Task: estimate the PBEsol result for C49 TiSi2 (space group Cmcm) (remark: doubtful: the average over energy may be far from the value at the Fermi level itself, and can even change the other way).
Answer: density of states within about 0.2 eV of the Fermi energy 0.264 states/eV per atom

Q: What does rev-vdW-DF2 give for ordered MoSe<sub>0.5</sub>Te<sub>1.5</sub> (space group #156) (ε_[0001] = -1.6%, uniaxial)?
A: The unit cell dimension a is 3.480 Å, the unit-cell edge length c is 13.57 Å, the density is 7.625 g cm⁻³, the mean nearest-neighbour distance is 2.670 Å, the shortest Se nearest-neighbour distance is 2.568 Å and the maximum first-shell bond length around selenium is 2.568 Å.

Q: What does PBE give for wurtzite InN (space group P63mc) (+2.4% biaxial strain in the (0001) plane) (remark: without LO-TO splitting)?
A: The highest Γ-point phonon frequency is 519 cm^-1.
When InN (F-43m) is measured, the highest zone-centre phonon is 457 cm⁻¹ (film, Raman scattering).

Q: What does LDA give for ordered In<sub>0.5</sub>Al<sub>0.5</sub>As<sub>0.5</sub>Sb<sub>0.5</sub> (space group #160) (remark: without LO-TO splitting)?
A: The highest Γ-point phonon frequency is 352 cm^-1.

Q: What does GFN1-xTB (tight binding) give for CGe<sub>7</sub> (space group #156)?
A: The density of states within about 0.2 eV of the Fermi energy is 0.147 states/eV per atom.

Task: estimate the HSE06@PBE result for ordered GeSe<sub>0.75</sub>Te<sub>0.25</sub> (space group #6).
Answer: theoretical band gap 0.83 eV

Q: What does PBEsol give for ordered Sn<sub>0.125</sub>Si<sub>0.875</sub> (space group #38)?
A: The B<sub>0</sub> is 83 GPa.

Task: estimate the PET-OMat-S (machine-learned potential) result for BiFe<sub>2</sub>O<sub>6</sub>Ti (space group #146) (remark: not the ground state).
Answer: B<sub>0</sub> 139 GPa